Q: What does PBEsol give for Li3Si2 (P4/mbm) (remark: doubtful)?
A: The D(E) averaged from about 0.4 eV below to about 0.4 eV above E_F is 0.169 states/eV per atom.

Q: What does PBEsol give for a neutral Si-site vacancy (VSi) in ordered Sn₀.₇₅Si₀.₂₅C (No. 215) (32-atom cell, from the pure elements)?
A: The formation enthalpy is 8.3 eV.

Task: estimate the PBEsol result for a (110) film of IrV (about 8 Å thick).
Answer: D(E) averaged from about 0.2 eV below to about 0.2 eV above E_F 1.312 states/eV per atom

Task: estimate the r2SCAN result for MgCdSTe (No. 160).
Answer: calculated largest spacing between adjacent energy levels near the Fermi level 1.135 eV and calculated energy of the lowest unoccupied state relative to the highest occupied state 1.135 eV

Task: estimate the PBE+D3(BJ) result for Al substituting for Sn in a sheet of SnSb2Te4 (under +1% of biaxial strain in its plane, 1 in 4) (remark: doubtful: it includes the strain energy of another functional's geometry).
Answer: energy of substitution 0.5 eV

Q: What does WC give for N replacing O (NO) (site 1 of 4) in KLaFeTaO₆ (No. 99) (16.7% N) (remark: not the ground state)?
A: The D(E) averaged from about 0.4 eV below to about 0.4 eV above E_F is 0.254 states/eV per atom, the spin polarization ratio near the Fermi energy is -34.43 %, the total spin moment per cell is 3.428 μ_B and the maximum local spin moment is 2.776 μ_B.

Q: What does r2SCAN give for VCrAs₂(010) surface (No. 26) (18.5 Å film)?
A: The average nearest-neighbor distance ⟨d_NN⟩ is 2.377 Å, the z_max − z_min of the slab's atomic positions is 16.66 Å and the shortest interatomic distance d_min is 2.294 Å.

Task: estimate the PBEsol result for a neutral interstitial H atom (Hᵢ) in face-centered cubic Ti (27-atom cell).
Answer: largest displacement of a host atom 0.034 Å

Task: estimate the r2SCAN result for a sheet of r-BN (R3m) (2 layers) (remark: doubtful).
Answer: conduction band minimum below the vacuum level 1.1 eV
Measurements on BN (cubic, F-43m) find an electron affinity of -0.3 eV.

Task: estimate the PBEsol result for ordered Ga₀.₂Al₀.₈P (No. 8).
Answer: cell parameter a 6.694 Å, lattice parameter b 3.865 Å and lattice constant c 15.93 Å

Task: estimate the PBE result for W replacing Nb (WNb) in Nb₂N (No. 164) (1 in 18).
Answer: D(E) averaged from about 0.4 eV below to about 0.4 eV above E_F 0.474 states/eV per atom

Q: What does MACE-MPA-0 (machine-learned potential) give for a neutral O-site vacancy (VO) (site 2 of 3) in ordered Ba₀.₂Sr₀.₈O (No. 71) (30-atom cell, from the pure elements)?
A: The formation enthalpy is 5.7 eV.

Q: What does PBE give for RuIr(112̄0) surface (No. 187) (4.1 Å film)?
A: The D(E) averaged from about 0.2 eV below to about 0.2 eV above E_F is 1.791 states/eV per atom.

Task: estimate the SevenNet-l3i5 (machine-learned potential) result for Ti₂SnO₆ (No. 21).
Answer: enthalpy of formation -2.4 eV/atom

Task: estimate the PBEsol result for rock-salt RbBr(001) surface (10.2 Å film).
Answer: conduction band minimum below the vacuum level 1.6 eV

Q: What does PBE+D3(BJ) give for F replacing O (FO) (next to 6 Mg) in ordered Mg₀.₆Zn₀.₄O (No. 166) (20% F) (remark: doubtful)?
A: The total spin moment per cell is 0.100 μ_B and the maximum local spin moment is 0.025 μ_B.

Q: What does PBE give for P on a lattice site (PGe) in diamond-cubic Ge (No. 227) (1 in 32)?
A: The D(E) averaged from about 0.4 eV below to about 0.4 eV above E_F is 0.125 states/eV per atom.

Q: What does PBEsol give for Hg4ZnSeTe4 (R3m)?
A: The cell parameter a is 4.490 Å, the lattice constant c is 55.00 Å, the crystal density is 7.559 g/cm³, the average nearest-neighbor distance ⟨d_NN⟩ is 2.712 Å and the shortest interatomic distance d_min is 2.630 Å.

Q: What does PBEsol give for a 2D sheet of BiSbTe₃?
A: The conduction band minimum below the vacuum level is 4.6 eV.

Task: estimate the PBEsol result for Fe3AlH (Pm-3m).
Answer: D(E) averaged from about 0.4 eV below to about 0.4 eV above E_F 0.756 states/eV per atom, spin polarization ratio near the Fermi energy -63.71 % and maximum local spin moment 2.053 μ_B

Task: estimate the LDA result for α-Ga₂O₃(0001) surface (4.5 Å film).
Answer: ionization potential (IP) 6.5 eV

Task: estimate the r2SCAN result for Ti₂Pt₂GeSi (No. 160).
Answer: hole effective mass (harmonic mean over directions) 0.660 m_e

Q: What does r2SCAN give for MgCuAg (No. 74)?
A: The D(E) averaged from about 0.4 eV below to about 0.4 eV above E_F is 0.362 states/eV per atom.

Q: What does HSE06@PBE give for the (001) surface of AlAs (Pa-3) (13.9 Å film)?
A: The calculated VBM–CBM gap is 1.7 eV.
Measurements on bulk AlAs (F-43m) find a band gap of 2.16 eV (298 K).

Q: What does PBE give for β-GaAlO₃?
A: The calculated VBM–CBM gap is 3.5 eV.
In the lab, GaAlO3 (alloy, R-3c) shows a band gap of 6.45 eV (film, XPS energy-loss onset).

Task: estimate the PBEsol result for a neutral Cd vacancy (site 1 of 2) in Cd3MgSe4 (R-3m) (32-atom cell, from the pure elements).
Answer: formation enthalpy 2.3 eV

Task: estimate the B3LYP result for ordered Si₁.₅Ge₁.₅N₄ (No. 5) (remark: doubtful: it includes the strain energy of another functional's geometry).
Answer: energy of mixing ΔE_mix (reference states: Ge₃N₄ and Si₃N₄, both in space group I4̄3d) 2.235 meV atom⁻¹

Task: estimate the PBEsol result for Ge substituting for Si in B20 CoSi (P213) (1 in 16).
Answer: cell parameter a 4.398 Å, average nearest-neighbor distance at the 13-coordinate dopant site 2.550 Å and relative change in volume per atom 0.801 %

Task: estimate the PBE result for delafossite LaCuO₂(101̄0) surface (No. 166) (7.8 Å film).
Answer: WF 3.7 eV

Task: estimate the PBEsol result for TiTaN(100) surface (No. 65) (7.0 Å film) (remark: doubtful: it includes the strain energy of another functional's geometry).
Answer: γ_surf 2.7 J/m^2

Task: estimate the SevenNet-0+D3(BJ) (machine-learned potential) result for a sheet of GaS (P-6m2) (2 layers).
Answer: cleavage energy E_cl 0.3 J/m^2

Q: What does CHGNet 0.3.0 (machine-learned potential) give for anatase HfO₂(110) surface (7.0 Å film)?
A: The γ_surf is 1.5 J/m^2.